Calculated properties

Formula; Space group; System; Theory; Remark; Result; expt.
ZnWN₂; P6₃mc, hexagonal; at p = 5 GPa; r2SCAN; -; density of states within about 0.2 eV of the Fermi level 0.018 states/eV per atom; -
Cu₃AsSe₄; I-42m, tetragonal; biaxially strained by +1% in the (110) plane; r2SCAN; -; "density of states within about 0.2 eV of the Fermi level 0.276 states/eV per atom; energy relative to the unstrained cell 1.406 meV/atom; mean in-plane stress, positive in tension 1.104 GPa"; -
LaPt₄ZnGa₂; R-3m, rhombohedral; -; PBEsol; -; density of states within about 0.2 eV of the Fermi level 0.375 states/eV per atom; -
FeCo₃B₄; Pm, monoclinic; -2.25% strain along [010], no Poisson relaxation; OFR2; -; "density of states within about 0.2 eV of the Fermi level 0.429 states/eV per atom; spin polarisation near the Fermi level -41.97 %; largest spin moment on one atom 1.056 μB"; -
Ta₄CrMn₃; P4/mmm, tetragonal; -; PBEsol; -; "density of states within about 0.2 eV of the Fermi level 0.581 states/eV per atom; spin polarisation near the Fermi level -6.73 %; largest spin moment on one atom 0.366 μB"; -
MgLaNi₂Ga₂; P-3m1, trigonal; -; LDA; -; density of states within about 0.2 eV of the Fermi level 0.624 states/eV per atom; -
ZrSc₂Pt₃In₃; Amm2, orthorhombic; -; HSE12; -; density of states within about 0.2 eV of the Fermi level 0.362 states/eV per atom; -
Mg₅Pd₄Pt; P4/mmm, tetragonal; -; HSE06; doubtful; density of states within about 0.2 eV of the Fermi level 0.230 states/eV per atom; -
TiMnPtIn; F-43m, cubic; in the TiMnPtAl lattice; TASK; doubtful; "density of states within about 0.2 eV of the Fermi level 0.723 states/eV per atom; mean Fermi velocity 3.727 10⁵ m/s; spin polarisation near the Fermi level -46.86 %; largest spin moment on one atom 3.442 μB"; -
Ir₃GaC; Pm-3m, cubic; -; WC; -; density of states within about 0.2 eV of the Fermi level 0.775 states/eV per atom; -
FeAl; Pm-3m; -; HSE06; doubtful: the cells may be in different spin or electronic states, so their differences needn't come from the stated change; "density of states within about 0.2 eV of the Fermi level 0.787 states/eV per atom; spin polarisation near the Fermi level -85.59 %; largest spin moment on one atom 1.043 μB"; ordered moment 0 μB (for Fe)
Fe7TlN2; P4/mmm; -; WC; -; "density of states within about 0.2 eV of the Fermi level 0.948 states/eV per atom; spin polarisation near the Fermi level -44.39 %; largest spin moment on one atom 2.553 μB"; -
Ti3TaIn2C2; P3m1; -; LDA; -; density of states within about 0.2 eV of the Fermi level 0.372 states/eV per atom; -
Re₂MoTe₆; C2/m, monoclinic; at p = 6 GPa; rev-vdW-DF2; -; density of states within about 0.2 eV of the Fermi level 0.480 states/eV per atom; -
Rb₂NbBr₂I₄; C2/m, monoclinic; +1.5% strain along [100], no Poisson relaxation; r2SCAN; -; density of states within about 0.2 eV of the Fermi level 1.031 states/eV per atom; -
LaZn2GaAl; Imm2; -; PBEsol; -; density of states within about 0.2 eV of the Fermi level 0.290 states/eV per atom; -